- patronite VS4: r2SCAN+rVV10 bulk modulus K 22 GPa
- gamma-Bi2MoO6, gap: HSE06, wavelength: 589, thickness: 500: an independent-particle absorption spectrum (r2SCAN, shifted to HSE06's gap) calculated absorption onset relative to the band gap 0.34 eV, n at 589 nm 2.47, 589 nm birefringence 0.111
- Zr2SeS2 (C2/m): PBEsol shear modulus μ 48 GPa, Young's modulus (Y) 120 GPa
- Ba2Mn(OH)6 (P21/c): r2SCAN+U bulk modulus K 44 GPa
- BaPd5Ge3 (Cmcm): r2SCAN shear modulus μ 38 GPa, Young's modulus (Y) 103 GPa
- Ta5Re3(110) surface (P4/mmm): r2SCAN surface energy γ 3.3 J/m²
- GdMoO4Br (P-1): r2SCAN shear modulus μ 21 GPa, Young's modulus (Y) 56 GPa
- C14 MgIr2: r2SCAN+rVV10 spin polarization of the current (negative for minority spin) 0.00 %, r.m.s. velocity on the Fermi surface 4.04 10⁵ m/s, minimum plasma energy ħω_p over all directions 4.16 eV, resistivity scaling figure of merit ρ0 × λ 11.3 10⁻¹⁶ Ω m², product of bulk resistivity and mean free path along the most favourable axis 11.2 10⁻¹⁶ Ω m², ρ × λ (worst-case axis) 11.5 10⁻¹⁶ Ω m²
- Ag2ZnSiTe4 (I-4): r2SCAN r2SCAN phonon thermal conductivity κph in the direction of best heat conduction at 300 K 1.28 W/(m·K)
- MnSO4 (Cmcm), temperature: 300: HSE06 (remark: without scattering by spins) κL along the highest-κL direction (BTE, HSE06, 300 K) 3.44 W/(m·K), mean phonon thermal conductivity κph at 300 K for isotopically pure material (Boltzmann transport, HSE06) 2.81 W/(m·K), lattice thermal conductivity κa at 300 K (Boltzmann transport, HSE06 hybrid functional) 3.44 W/(m·K), lattice thermal conductivity along the b axis at 300 K from the Boltzmann transport equation with HSE06 2.52 W/(m·K), BTE-predicted c-direction phonon thermal conductivity κph at 300 K in HSE06 2.46 W/(m·K)
- zinc-blende BeS (F-43m): Boltzmann equation in r2SCAN wave-like tunneling fraction of the lattice thermal conductivity at 300 K calculated with r2SCAN 0.50 %, κL,max/κL,min at 300 K (r2SCAN, BTE) 1.00, lattice thermal conductivity along the least conductive direction at 300 K (BTE, r2SCAN) 149.82 W/(m·K), r2SCAN average phonon linewidth-to-frequency ratio at 300 K 0.3 %, directionally averaged lattice thermal conductivity κL at 300 K from the r2SCAN phonon BTE 149.82 W/(m·K)
- fct FePt(100) surface: r2SCAN surface energy γ 2.3 J/m²
- CaNb6O16 (Amm2): r2SCANh, of the electrons alone, at long wavelengths refractive index anisotropy (Δn) 0.320, index of refraction 2.297
- Fe5Pd7 (C2/m): r2SCAN site magnetic moment (max.) 3.42 μB, magnetization 1.23 T, magnitude of the spin polarisation P at the Fermi energy 61 %, energy change from FM to the most stable non-FM ordering 29 meV per magnetic atom
- Sc3CO2 (Immm): r2SCAN bulk modulus K 182 GPa
- InAsSe (Pm): r2SCAN+rVV10 magnetic moment per atom 0.0 Bohr magnetons per atom
- marcasite-type OsTe2: Boltzmann equation in r2SCAN r2SCAN BTE coherent share of κ_lat at 300 K 0.11 %, κL,max/κL,min at 300 K (r2SCAN, BTE) 1.59, lattice thermal conductivity along the least conductive direction at 300 K (BTE, r2SCAN) 24.49 W/(m·K), r2SCAN average phonon linewidth-to-frequency ratio at 300 K 0.2 %, average lattice thermal conductivity at 300 K (r2SCAN) 29.98 W/(m·K)
- La2InO (Cmcm), (150) surface: r2SCAN surface energy γ 0.7 J/m²
- MgZn2S3 (Cmc2_1), temperature: 300, mass of: Mg, mass: 65.4: Boltzmann equation in r2SCAN, with Mg's mass set to 65.4 wave-like tunneling fraction of the lattice thermal conductivity at 300 K from the Boltzmann transport equation in r2SCAN with the mass of one element altered 1.05 %, four-phonon scattering fraction for heat-carrying modes at 300 K from the Boltzmann transport equation with r2SCAN and an altered atomic mass for one element 17.4 %, phonon mean free path at 50% cumulative lattice thermal conductivity at 300 K (BTE, r2SCAN, one element's mass changed) 280.8 nm, κL along a at 300 K (BTE, r2SCAN, one element's mass modified) 24.06 W/(m·K), b-direction κph at 300 K from the Peierls–Boltzmann equation at the r²SCAN level, with one element assigned a different atomic mass 25.30 W/(m·K), κph ∥ c (300 K, phonon BTE, DFT-r2SCAN, modified mass for one element) 24.26 W/(m·K)
- ordered Mg0.5Cd0.25Zn0.25S (I-42m), temperature: 300: Boltzmann equation in PET-MAD, on a structure that the potential relaxed and DFT didn't mean LTC at 300 K (phonon Boltzmann equation, machine-learned force field) 10.47 W/(m·K), largest eigenvalue of the κl tensor at 300 K (MLIP + BTE) 11.56 W/(m·K), MLIP-BTE phonon thermal conductivity at 300 K, minimised over all directions 8.29 W/(m·K), κL,max/κL,min at 300 K (MLIP, BTE) 1.39, mean phonon thermal conductivity κph at 300 K for isotopically pure material (Boltzmann transport, machine-learned force field) 10.83 W/(m·K), mean frequency-normalised phonon linewidth at 300 K from MLIP-based Boltzmann transport 1.10 %
- MnV2O5 (Cmcm): HSE06 calculated energy gap 3.5 eV
- K2MnF6 (P6_3mc): HSE06 (remark: the magnetic order is undecided) magnetic moment per atom 0.3 Bohr magnetons per atom
- ZnTeO4 (Pbcn): r2SCAN volume per atom 11 Å^3/atom
- PrPd2O4 (I41/a): PBEsol density 7.93 g/cm³, signed distance to the hull of all other phases (positive above) -43 meV per atom, Fermi-level density of states 0.68 per eV per atom
- Fe3Pt4Cu (P4/mmm): r2SCAN site magnetic moment (max.) 3.45 μB, magnetization 1.19 T, magnitude of the spin polarisation P at the Fermi energy 48 %, energy change from FM to the most stable non-FM ordering 9 meV per magnetic atom
- Y5BSe4 (I4/m): r2SCAN r2SCAN electron-phonon resistivity at 300 K in the lowest-resistivity direction 25.66 μΩ-cm
- U2Co3Si(10-10) surface (P6_3/mmc): r2SCAN surface energy γ 2.2 J/m²
- TbScAgGa3 (P3m1): r2SCAN heat of formation -0.6 eV/atom
- Sr2AgCoN2 (Pmmm): r2SCAN (remark: without scattering by spins) κ_lat along the a axis at 300 K from the phonon Boltzmann equation in r2SCAN 20.17 W/(m·K), b-axis lattice thermal conductivity at 300 K from the Boltzmann transport equation with r2SCAN 7.89 W/(m·K), lattice thermal conductivity along [001] at 300 K obtained by solving the BTE with r2SCAN force constants 2.97 W/(m·K), isotope-pure κph at T = 300 K, averaged over directions (BTE, r2SCAN) 10.38 W/(m·K), largest principal value of the r2SCAN BTE lattice thermal conductivity tensor at 300 K 20.17 W/(m·K)
- SrCuSeF (P4/nmm): r2SCAN volume per atom 18 Å^3/atom [experiment: volume = 18.25 Å³/atom (diffraction)]
- double perovskite La2MgSnO6: PBE0 calculated Eg^dir 6.82 eV, density 6.63 g/cm³, signed distance to the hull of all other phases (positive above) -1 meV per atom
- Sc4O (Cmce): r2SCAN, for the best-conducting or the mean polarisation (remark: above a zero of ε1 at 0.49 eV that is too damped to count) energy of the lowest-lying plasmon mode for the most conducting or the mean polarization 13.02 eV